Simulation summary

Compound & Symmetry & System & Functional & Remark & Result & experiment \\
\hline
Sc$_2$O$_2$S & P-3m1, No. 164 & - & TASK & - & mean electron mass 0.80 electron masses & - \\
Mo$_2$VTiO$_6$ & R3, No. 146 & - & vdW-DF-C09 & doubtful & net moment 0.10 μB per atom & - \\
Al$_3$Ru$_2$ & I4/mmm, No. 139 & - & LDA & - & energy of formation -0.69 eV per atom & - \\
MgZnGa & F-43m & - & AM05 & without LO-TO splitting & top optical phonon 239 cm⁻¹ & - \\
WY$_2$N$_4$ & Fddd, No. 70 & in the La$_2$WN$_4$ lattice & r2SCAN & - & mean distance to the nearest neighbour 2.060 Å; mean distance from the Y site to its 6 nearest neighbours 2.550 Å & - \\
SnHfO$_4$ & Cmmm, No. 65 & - & TM & - & volume 12.4 Å³ per atom & - \\
RuIrTiGe & I-4m2, No. 119 & - & AM05 & - & density of states within about 0.2 eV of the Fermi level 0.316 states/eV per atom; mean Fermi velocity 5.735 10⁵ m/s & - \\
ordered In$_{0.8}$Ga$_{0.2}$P$_{0.4}$Sb$_{0.6}$ & R3m, No. 160 & -1% (0001) biaxial strain & r2SCAN & - & lowest optical phonon at the zone centre (negative if imaginary) 27.89 cm⁻¹ & - \\
Ir7In & Fm-3m & - & SCAN & doubtful & density of states within about 0.2 eV of the Fermi level 0.691 states/eV per atom & - \\
V4GaGeC2 & P-6m2 & - & PET-OMat-S (machine-learned potential) & - & lowest optical phonon at the zone centre (negative if imaginary) 105.9 cm⁻¹ & - \\
tetradymite-type Sb$_2$SeTe$_2$ & - & shear strain of +6.75% between the [1-100] and [0001] directions & PET-OMAD-S+D3(BJ) (machine-learned potential) & without LO-TO splitting & top optical phonon 177 cm⁻¹ & unstrained Sb2SeTe2 (rhombohedral tetradymite-type, R-3m): highest zone-centre phonon = 168 cm⁻¹ (300 K, polarised micro-Raman) \\
Heusler Co$_2$MnSi & Fm-3m, No. 225 & +1% (001) biaxial strain & r2SCAN & - & theoretical band gap 0.00 eV & unstrained Co2MnSi (full-Heusler, Fm-3m): band gap = 0 eV (metallic, no gap) \\
VLaO$_4$ & P4/nbm, No. 125 & at 3 GPa & WC & - & theoretical band gap 2.42 eV & VLaO4 (monoclinic monazite, P21/c) at ambient pressure: band gap = 3.4 eV (powder, 300 K, diffuse reflectance) \\
HfTi$_6$SiC$_4$ & P-6m2, No. 187 & in the Ti$_6$AlSiC$_4$ lattice & PBEsol & - & resistivity at 300 K 31.6 μΩ cm & - \\
Nb$_3$BeTa$_2$ & R-3m, No. 166 & - & r2SCAN & without LO-TO splitting & top optical phonon 600 cm⁻¹ & - \\
In$_2$B$_3$P$_2$Sb$_3$ & Imm2, No. 44 & - & LDA & - & volume 20.8 Å³ per atom & - \\